Simulation summary

Within GGA-PBE, ordered Hf₀.₅Zr₀.₅O₂ (#7) (under an applied pressure of 4 GPa) is found to have a theoretical lowest direct band-gap energy E_dir of 3.921 eV. ordered In₀.₂₅Al₀.₇₅ (#187) (at the lattice parameters of CdAl₃) was studied in GGA-PBEsol (remark: doubtful), where its density of states N(E) averaged over approximately E_F ± 0.2 eV equals 0.415 states/eV per atom and its ⟨v_F⟩ equals 12.00 10⁵ m/s. Within GGA-PBEsol, NbCrSe₄ (#65) (at the lattice parameters of CrNbS₄) is found to have a density of states N(E) averaged over approximately E_F ± 0.2 eV of 0.595 states/eV per atom, a spin polarization near E_F of 12.85 % and a maximum spin magnetic moment on a single atom of 1.573 μ_B. fluorite-type cobalt disilicide was studied in GGA-PBE, where its ρ_calc equals 4.970 g/cm³, its ⟨d_NN⟩ equals 2.320 Å, its lattice constant a equals 5.358 Å and its mean distance d_avg of the 8 nearest atoms from the Co site equals 2.320 Å. Experimentally, it has a density of 4.92 g/cm³ (CaF2 type) and a = 5.36 Å (fluorite, 298 K). MnNiB3O7 (Cmme) was studied in PBE+U, where its net spin moment equals 0.5 μB per atom. Within GGA-PBEsol, wurtzite InSb (P63mc) (+1.5% uniaxial strain along [1-100]) (remark: doubtful: differences from other cells or methods may come from unequal k-meshes, smearings or other settings; without LO-TO splitting) is found to have a maximum zone-center phonon frequency (no LO-TO splitting) of 174 cm^-1. When unstrained InSb (F-43m) is measured, the highest zone-centre phonon is 179.5 cm⁻¹ (300 K, THz-TDS and far-FTIR reflectivity). Within PBE+U, Mn₂Gd₅C₆ (#166) is found to have a lattice constant a of 5.461 Å and a lattice parameter c of 23.32 Å. ZnCu₇ (#10) was studied in MACE-MPA-0 (machine-learned potential), where its atomic volume equals 12 Å³/atom. Ge₃C (#164) was studied in DFT-LDA (remark: doubtful), where its density of states N(E) averaged over approximately E_F ± 0.2 eV equals 0.097 states/eV per atom. TaCrTe₄ (#10) (under uniaxial strain of -2% in the [010] direction) was studied in rev-vdW-DF2, where its distance from tantalum to the furthest atom in its first coordination sphere equals 2.794 Å and its avg. transverse strain ε_T equals 0.848 %. Within GGA-PBEsol, GaSn11 (Cm) (-2.4% biaxial strain in the (001) plane) (remark: doubtful) is found to have an E(ε) − E(0) of 8.266 meV per atom. Ge2Ga2Te5 (P-3m1) (-1.2% biaxial strain in the (0001) plane) was studied in rVV10 (remark: doubtful: the k-mesh, or the interpolation on it, may be too coarse), where its density of states N(E) averaged over approximately E_F ± 0.2 eV equals 0.471 states/eV per atom. Within GLLB-SC, a 2D sheet of PtSnS₂Se₂ is found to have a m_e* of 0.52 m₀. Within GGA-PBEsol, arsenopyrite iron arsenic sulfide ((001) in-plane biaxial strain of -0.75%) is found to have an E(ε) − E(0) of 2.079 meV per atom and an average in-plane stress (tensile positive) of -3.250 GPa. RuPbO₄ (#65) was studied in MACE-MPA-0 (machine-learned potential), where its formation enthalpy equals -1.0 eV per atom. Within r2SCAN+D3(BJ), 2H-copper indium oxide (#194) ((0001) in-plane biaxial strain of +2.4%) is found to have an E(ε) − E(0) of 9.535 meV per atom and an average in-plane stress (tensile positive) of 4.551 GPa.